At the optB88-vdW level, an atomically thin sheet of HfSn3S8 shows an ionisation energy of 6.97 eV.
According to HSE06@PBE, a zinc-blende gallium monophosphide(110) slab (F-43m) (slab thickness = 5.8 Å) has an ionisation energy of 5.85 eV. In experiments on it, the ionisation energy is 5.95 eV ((110) face).
At the PBEsol level, a tetragonal ordered SrZr0.5Ti0.5O3(100) slab (I4/m) (slab thickness = 5.6 Å) shows an ionisation energy of 5.45 eV.
According to PBE+D3(BJ), an atomically thin sheet of monoclinic BiSbS3 (Cm) (1-layer slab) (remark: doubtful) has an ionisation energy of 6.02 eV.
At the PBE+rVV10L level, a rhombohedral ordered PbS0.5Se0.5(11-20) slab (R-3m) (slab thickness = 4.2 Å) shows an ionisation energy of 4.78 eV.
At the PBE+D3(BJ) level, an atomically thin sheet of monoclinic TiSn2S6 (C2/m) (1-layer slab) shows an ionisation energy of 6.37 eV.
At the PBE+D3(BJ) level, a rutile zinc(II) fluoride(110) slab (P42/mnm) (slab thickness = 6.8 Å) shows an ionisation energy of 8.36 eV.
According to PBE+D3, an atomically thin sheet of monoclinic ordered In0.5Ga0.5Se (Cm) (1-layer slab) (remark: doubtful) has an ionisation energy of 5.86 eV.
At the PBE level, a rhombohedral In2CTe(11-20) slab (R3m) (slab thickness = 4.0 Å) shows an ionisation energy of 5.01 eV.
According to revPBE+D3(BJ), a hexagonal LiCuS(11-20) slab (P63/mmc) (slab thickness = 7.8 Å) has an ionisation energy of 5.26 eV.
At the LDA level, a (100) slab of ordered Sn0.5Ge0.5O2 (thickness ≈ 10 Å, indexed as {110} in the underlying tetragonal cell) shows an ionisation energy of 8.06 eV.
At the LDA level, an atomically thin sheet of monoclinic ordered Hf0.5Zr0.5S2 (C2/m) (1-layer slab) shows an ionisation energy of 6.56 eV.